DFT results

| Compound | Space group | System | Method | Calculated lowest direct band-gap energy E_dir [eV] | observed |
|---|---|---|---|---|---|
| lanthanum oxyiodide | P4/nmm | - | HSE06@PBE | 5.128 | optical gap = 4.82 eV (powder, diffuse reflectance edge) |
| CaCd2As2 | P-3m1 | - | MS2 | 0.530 | - |
| TiSiN2O | Cc | - | DFT (LDA) | 2.445 | - |
| ZrAsBr | - | sheet, +1% biaxial strain in its plane | DFT (LDA) | 1.870 | - |
| tetragonal BaTiO3 | P4mm | - | HSEsol | 3.646 | smallest direct gap = 3.05 eV (tetragonal, single crystal, 298 K, from k^2 extrapolation, optical absorption edge) |
| Ga2Al2P3As | Pm | - | PBE0@PBE | 2.715 | - |
| Sc2InN3 | I4/mmm | - | WC | 0.429 | - |
| Ge6SeTe5 | Cm | - | GW (G0W0 from PBE) | 0.845 | - |